[PBEsol] ordered CuIn0.5Ga0.5O2 (P-3m1, no. 164): formation energy from the elements = -1.24 eV/atom
[PW91] TiPdSi2 (Pmn21), (100) surface, 3.9 Å film: work function φ = 4.57 eV
[PBEsol] ScInAl2O6 (R3), neutral In vacancy, 40-atom cell, from the pure elements: defect formation energy = 8.21 eV
[r²SCAN+D3(BJ)] Mo2WVS8 (Pmm2): mass per unit volume = 5.361 g/cm3, mean nearest-neighbour (NN) spacing = 2.376 Å, lattice constant a = 3.170 Å, b lattice parameter = 12.14 Å, cell length c = 5.500 Å, average distance from W to its 6 nearest neighbors = 2.401 Å
[HSE06@PBE] NaBiS2 (Fdd2, no. 43): calculated Eg^dir = 1.746 eV [experimental value: NaBiS2 (alloy, Fm-3m): band gap = 1.4 eV (nanostructure, optical absorption)]
[PBEsol] In4Sb3As (P-43m), neutral As vacancy, 32-atom cell, from the pure elements (remark: doubtful): defect formation energy = 2.54 eV
[LDA] Sc5Ta5Ge6 (Pm): N(E) within ~0.4 eV of EF = 0.639 states/eV per atom
[optB88-vdW] Hf4Se3Te5 (P3m1): N(E) within ~0.4 eV of EF = 0.155 states/eV per atom
[PBEsol] B20 CrSi (001), thickness t = 9.1 Å (remark: doubtful): N(E) within ~0.2 eV of EF = 0.995 states/eV per atom
[LDA] Sn3SeTe2 (10-10) (P-3m1, no. 164), thickness t = 15.1 Å (remark: doubtful: it includes the strain energy of another functional's geometry): surface energy = 0.48 J m-2
[HSE06@PBE] Te8S (100) (C2, no. 5), thickness t = 11.0 Å (remark: doubtful: the k-points may have missed a band edge, or a crossing of bands): CBM depth below vacuum = 3.72 eV
[PBEsol] NbMoTi2Si4 (Pmm2), Hf substituting for Ti (next to 4 Mo and 6 Si), 1 in 8: lattice constant a = 3.234 Å, b lattice parameter = 7.927 Å, cell length c = 4.622 Å, average of the 10 shortest interatomic distances from the doping site = 2.749 Å, per-atom volume change ΔV/V0 = 1.230 %
[PBEsol] WCrSe4 (P-6m2, no. 187): calculated maximum bandgap in the neighbourhood of the Fermi energy = 0.291 eV, calculated HOMO-LUMO energy gap ΔEHL = 0.291 eV
[PBEsol] ZrTiSi2 (Pmn21), Ge substituting for Si (next to 2 Si, 4 Ti and 3 Zr), 1 in 16: lattice constant a = 3.705 Å, b lattice parameter = 6.706 Å, cell length c = 5.144 Å, average of the 9 shortest interatomic distances from the doping site = 2.662 Å, per-atom volume change ΔV/V0 = 0.414 %
[vdW-DF2] ordered Ge0.5Si0.5CrTe3 (R3, no. 146): calculated energy band gap = 0.19 eV
[PET-OMAD-S (machine-learned potential)] Ti3Nb2N5 (I4/mmm, no. 139) (remark: without LO-TO splitting): top zone-centre optical mode = 618 cm^-1
[PBE] ordered Sn0.75Si0.25C (P-43m, no. 215), neutral missing C atom, 32-atom simulation cell: mean outward displacement of first-shell atoms from the defect site = -0.039 Å, greatest distance moved by any host atom = 0.145 Å
[PBEsol] ZnInAl3 (P-1, no. 2): atomic volume = 18.0 Å3/atom
[r²SCAN] WCoAl (0001) (P3112, no. 151), thickness t = 4.3 Å (remark: doubtful: it includes the strain energy of another functional's geometry): surface energy = 1.88 J m-2
[PBE+D3(BJ)] ordered InSe0.5S0.5 (P63mc, no. 186), ultrathin sheet, thickness 1 layer (remark: doubtful): CBM depth below vacuum = 4.36 eV
[PBEsol] MnZnF2Cl2 (100) (Cmmm, no. 65), thickness t = 10.2 Å: surface energy = 0.23 J m-2
[HSE06@PBE] BN (110) (F-43m, no. 216), thickness t = 9.0 Å: CBM depth below vacuum = 3.79 eV [experimental value: BN (cubic, F-43m): electron affinity = -0.3 eV]
[r²SCAN] ThGeTe (I4/mmm), (100) surface, 6.3 Å film (remark: doubtful: the cells may differ in a second way, such as a distortion that only some of them made, so their differences needn't come from the stated change): surface energy = 1.03 J m-2
[PBE] zinc-blende FeN (110), thickness t = 9.0 Å (remark: doubtful): surface energy = 1.42 J m-2